First-principles data

FeNi (space group Fd-3m) was studied in PBEsol, where its incompressibility equals 208 GPa.

FeCo3Ni4Si4 (space group P63/mmc) was studied in r2SCAN, where its average volume per atom equals 11 Å3/atom.

Within r2SCAN+U, Mn5SiO12 (space group Cmmm) is found to have a magnitude of the spin-spiral wave vector q of 288 ° per nm, a modulation period of the spiral spin structure of 12 Å and a canting angle from collinear alignment of the spin spiral's closest spins that rotate relative to each other of 73 °.

Within r2SCAN, ThFe2B2 (space group Cmmm) is found to have a net spin moment of 0.0 μB per atom.

Within r2SCAN+rVV10, 1T-niobium(IV) telluride (space group P-3m1) (non-spin-polarized) is found to have an average volume per atom of 27 Å3/atom. When NbTe2 (C2/m) is measured, the volume is 26.20 Å³/atom (diffraction).

Within LDA, by the generalised Bloch theorem, OsTiScO6 (space group P312) is found to have a generalized Bloch theorem (GBT) stabilization energy of a spin spiral with respect to the lowest-energy collinear configuration of 6.7 meV per magnetic atom and a spin-spiral period from the generalized Bloch theorem of 6 Å.

Within HSE06, monoclinic argentic oxide is found to have a calculated VBM–CBM gap of 0.9 eV. In experiments on it, the band gap is 1.0 eV (lower end of a quoted experimental range).

Within r2SCAN, Mn6Si2B (space group P-62m) is found to have a heat of formation of -0.3 eV atom⁻¹.

LiScSi (space group F-43m) was studied in r2SCAN, where its average volume per atom equals 21 Å3/atom.

Within r2SCAN+rVV10, BiYBa2O6 (space group C2/m) is found to have a heat of formation of -2.8 eV atom⁻¹.

Ta2Mn4O9 (space group P-3c1) was studied in r2SCAN+U, where its largest atom-resolved magnetic moment equals 4.22 μ_B, its μ_0M_s equals 0.00 T and its E(lowest non-FM order) − E(FM) equals -40 meV per magnetic atom. In experiments on it, the ordered moment is 4.8 μB (trigonal corundum-derived, for Mn, 1 K, powder neutron diffraction).

The (100) surface plane of beta-NaFeO2-type lithium gallium diselenide was studied in r2SCAN, where its surface energy σ equals 0.4 J/m^2.